First-principles data

Compound, Symmetry, Case, Functional, Remark, Result, expt.
Hf₃ZrO₈, "I4̄2m, #121", "substitutional copper on the hafnium site (site 1 of 2), 1 out of 6", DFT-PBE, -, net μ_spin per cell 1 μ_B; maximum local spin moment 0.351 μ_B, -
scheelite-type BaWO₄, "I4₁/a, #88", -, DFT-PBEsol, -, "orientationally averaged electronic relative permittivity εr,∞ 3.574; mean long-wavelength refractive index 1.891; refractive index difference ne − no 0.004", "refractive index 1.84 (tetragonal, at 1064 nm)"
(112̄0) Cu₂GaAlO₄ surface, "P3̄m1, #164", 4.4 Å thick layer, DFT-PBEsol, -, surface energy γ 1.33 J m-2, -
(101̄0) wurtzite BN surface, -, 8.8 Å thick layer, DFT-HSE06, -, EA 2.03 eV, "BN (cubic, F-43m): electron affinity -0.3 eV"
CdHfO3, R3c, "(11-20) surface, 8.3 Å film", DFT-PBEsol, -, EA 4.12 eV, -
Mg4AsBr3Cl2, P31m, -, HSE06@PBE, -, theoretical maximum gap around the Fermi energy 3.018 eV; theoretical energy gap between occupied and unoccupied states 3.018 eV, -
TiPtSi₂, -, "(010)-oriented film, ca. 11 Å thick, in the ordered crystal's own setting, outermost Si sites occupied by Al", DFT-PBE, -, D(E) averaged from about 0.2 eV below to about 0.2 eV above EF 0.737 states/eV per atom, -
zinc blende InSb, "F4̄3m, #216", -, DFT (LDA), -, cell volume per atom 33.7 Å^3/atom, volume 33.98 Å³/atom (diffraction)
InBiBr₆, -, 2D form, HSEsol, doubtful: it includes the strain energy of another functional's geometry, E_mix (reference: BiBr₃ and InBr₃ sheets of the same type) 2.151 meV/atom, -
GaAl₂As₃, "Imm2, #44", "substitutional phosphorus on the arsenic site (next to 2 Al and 2 Ga), 1 out of 15", HSE06@PBE, -, theoretical maximum gap around the Fermi energy 2.079 eV; theoretical energy gap between occupied and unoccupied states 2.079 eV, -
MgZn3Te4, Pmm2, "Sb substituting for Zn (site 2 of 2), 1 in 12", DFT-r2SCAN, -, net μ_spin per cell 1 μ_B; maximum local spin moment 0.287 μ_B, -
(112̄0) wurtzite InN surface, "P6₃mc, #186", 3.6 Å thick layer, PBE+D3(BJ), -, ionisation energy 5.52 eV, -
(001) pseudobrookite Fe₂TiO₅ surface, -, 5.1 Å thick layer, DFT-PBE, not the ground state, workfunction 5.49 eV, -
YSc₂N₃, "P3̄m1, #164", "neutral yttrium-on-scandium antisite defect, 24-atom supercell, referenced to the pure elements", PET-OMAD-S (machine-learned potential), -, formation enthalpy 0.71 eV, -
B1 ZnO, -, -, DFT-PBE, -, cell volume per atom 10.2 Å^3/atom, "ZnO (P63mc): volume 11.90 Å³/atom (293 K, diffraction)"
InGa₂Al₂As₅, "I4̄m2, #119", -, DFT-PBEsol, -, unit-cell edge length a 4.070 angstrom; length of lattice vector c 28.78 angstrom; mass per unit volume 4.758 g/cm³; mean nearest-neighbour distance 2.478 angstrom; shortest interatomic distance d_min 2.459 angstrom, -